Computed values

At the PBEsol level, Cs$_2$TeBr$_4$I$_2$ [No. 139] shows an average volume per atom of 38.5 Å³ per atom.

At the r²SCAN+SOC level, MoPtCu [No. 187] shows an average volume per atom of 14.0 Å³ per atom.

At the r2SCAN level, Nb2Ru [I4/mmm] shows an average volume per atom of 16.5 Å³ per atom.

According to PBEsol+SOC, Rh$_5$Cu [No. 123] has a calculated E$_{gap}$ of 0.00 eV.

According to HSE06, Lu5ScTaO12 [P1] has an average volume per atom of 12.6 Å³ per atom.

At the r²SCAN+rVV10 level, r-boron nitride (remark: doubtful: two programs disagree under rev-vdW-DF2) shows a direction-averaged lattice contribution to the thermal conductivity at 300 K of 224.6 W/(m K), a lattice contribution to the thermal conductivity normal to the c axis at 300 K of 331.6 W/(m K), a κ$_L$,c(300 K) of 10.38 W/(m K) and a Tr(κ$_L$)/3 at 300 K with zero isotopic mass variance of 286.1 W/(m K). Measurements on BN (P63/mmc) find a thermal conductivity of 4.8 W/(m K) (along c, 295 K, time-domain thermoreflectance). Measurements on BN (hexagonal) find a thermal conductivity of 0.62 W/(cm K) (in the basal plane, 293 K, pyrolytic (CVD), turbostratic). Measurements on BN (zinc blende, F-43m) find a thermal conductivity of 7.4 W/(cm K) (300 K, highest experimentally achieved).

At the PBEsol level, Ca4Bi6O13 [Amm2] (at 15 GPa) shows a lowest Γ-point phonon frequency excluding acoustic modes (imaginary reported as negative) of 57.38 cm-1.

According to CHGNet 0.3.0 (machine-learned potential), CoSn2 [I4/mcm] (+3% uniaxial strain along [110]) has a lowest Γ-point phonon frequency excluding acoustic modes (imaginary reported as negative) of 37.23 cm-1.